Calculated properties

## Bi2CuF8 (C2/m)
r²SCAN+rVV10 results
volume per atom: 14.0 Å³/atom

## In2AuSrGe (I4mm), ε_[110] = -0.5%, uniaxial
OFR2 results
volume per atom: 24.1 Å³/atom

## TiHf3Se8 (C2/m)
PET-OMAD-S (machine-learned potential) results
volume per atom: 23.4 Å³/atom

## Hg3K6O (C2/m), under 3 GPa pressure
DFT-PBEsol results
volume per atom: 28.8 Å³/atom

## sulfur (Cmme)
r²SCAN+D3(BJ) results
volume per atom: 24.2 Å³/atom
measured: S (Fddd): volume = 25.32 Å³/atom (diffraction)

## TiGeO4 (F-43m)
DFT-r2SCAN results
volume per atom: 22.5 Å³/atom

## AlIn3As4 (Pm)
r²SCAN+SOC results
volume per atom: 26.9 Å³/atom

## MnCoAl (P4/nmm)
PET-OMat-S (machine-learned potential) results
volume per atom: 11.6 Å³/atom

## ZnPtSi (P4/nmm)
optB86b-vdW results
volume per atom: 16.7 Å³/atom

## SnC (P42/mnm)
DFT-r2SCAN results
volume per atom: 16.8 Å³/atom

## MoWS3Se (P3m1), under 1 GPa pressure
r²SCAN+D3(BJ) results
volume per atom: 18.2 Å³/atom

## FeGa (Pm-3m)
DFT-PBEsol results
volume per atom: 11.6 Å³/atom
measured: FeGa (R-3m): volume = 13.33 Å³/atom (diffraction)